Calculated properties

compound	space group	method	remark	formation energy [eV/atom]	lab value
HfRbCsBr₆	No. 82	TM	doubtful	-1.9	-
Cu₄W	No. 87	DFT-LDA	-	0.4	-
Zn₂BeMnO₄	No. 121	HSE06 hybrid DFT	-	-1.9	-
Pb₂TaCGe₂	No. 119	r2SCAN meta-GGA	-	1.0	-
NbTaAu₅AgS₈	No. 115	GGA-PBEsol	-	-0.4	-
Ca2In2I5Cl	Amm2	vdW-DF-cx	-	-1.7	-
Y₂SrF₈	No. 12	PET-MAD-S 1.6+D3(BJ) (machine-learned potential)	-	-4.5	-
Ti3Se2Te4	P-3m1	rVV10	-	-0.8	-
ZnWO4	I41/a	r2SCAN meta-GGA	-	-2.0	ZnWO4 (P2/c): formation enthalpy = -1231 kJ/mol (298 K, Kubaschewski's thermochemical tables)
ZrVGa	I4/mmm	GGA-PBEsol	-	-0.4	-
CsPbI3	Cmcm	PET-OMat-S (machine-learned potential)	-	-1.2	CsPbI3 (Pnma): formation enthalpy = -538.9 kJ/mol (solution calorimetry in DMSO)
LiCu2Rh3S6	R-3	HSE06 hybrid DFT	-	-0.7	-
Ge7Si5C2	R3m	r2SCAN+SOC	-	0.4	-
MgTi₃C	No. 221	optB88-vdW	doubtful: it includes the strain energy of another functional's geometry	-0.4	-
Ti₃HfC₂As₂	No. 156	r2SCAN meta-GGA	-	-1.0	-
SrCuSn	P4/nmm	DFT-LDA	-	-0.4	-
In4BSb5	Imm2	SCAN+rVV10	doubtful: it includes the strain energy of another functional's geometry	0.1	-
CdZnZrLa	No. 139	r2SCAN meta-GGA	-	-0.2	-
SnMg₄S₃Se₂	No. 44	GGA-PBEsol	-	-1.2	-
Ca₄AsSe₂Cl	No. 139	r2SCAN+D3(BJ)	-	-2.2	-
Ti₃WN₄	No. 35	HSE06 hybrid DFT	-	-1.3	-
Zr₂S₂SeTe	No. 156	TM	doubtful: it includes the strain energy of another functional's geometry	-1.4	-
TeSe₃O₁₂	No. 3	GGA-PBEsol	-	-0.5	-
PtRhTi	No. 44	HSE06 hybrid DFT	-	-0.9	-